Simulation summary

compound & symmetry & case & theory & remark & result & experimental value \\
\hline
wolframite-type MgWO$_4$ & P2/c & - & PET-OMat-S+D3(BJ) (machine-learned potential) & - & cell volume per atom 11.2 A^3/atom & volume 11.00 Å³/atom (diffraction) \\
LaScN2 & R3m & - & PET-MAD-S 1.6 (machine-learned potential) & - & cell volume per atom 14.5 A^3/atom & - \\
Be$_5$STe$_4$ & R3m & - & PBEsol & - & heat of formation -0.44 eV atom⁻¹ & - \\
Cu2VS4 & P-42m & +2.4% biaxial strain in the (001) plane, other dimensions held & rVV10 & - & density of states N(E) averaged over approximately E$_F$ ± 0.2 eV 0.828 states/eV per atom; E$_{strain}$ 8.037 meV per atom; mean in-plane stress (negative in compression) 2.353 GPa & - \\
MgY2ScP & P4/mmm & - & HISS & - & stiffness matrix element C33 148.8 GPa; stiffness matrix element C44 36.62 GPa; VRH Poisson's ratio 0.213; polycrystalline longitudinal sound velocity 6.108 km s⁻¹; polycrystalline transverse sound velocity 3.690 km s⁻¹; Debye temperature Θ$_D$ from the average sound velocity 399.2 K & - \\
LaRhCo$_2$ & R$\bar{3}$m & - & r2SCAN & - & lowest zone-center optical phonon frequency (negative if imaginary) 64.85 cm⁻¹ & - \\
CdPbF$_6$ & R$\bar{3}$ & +1.5% biaxial strain in the (0001) plane & HSE06 & doubtful: it relaxed to a cell whose proportions differ from the given one's by over 8% & computed VBM–CBM gap 4.21 eV & - \\
galena (PbS) & Fm$\bar{3}$m & - & r2SCAN+rVV10 & - & heat of formation -0.74 eV atom⁻¹ & formation enthalpy -98.3 kJ/mol (rocksalt, 300 K) \\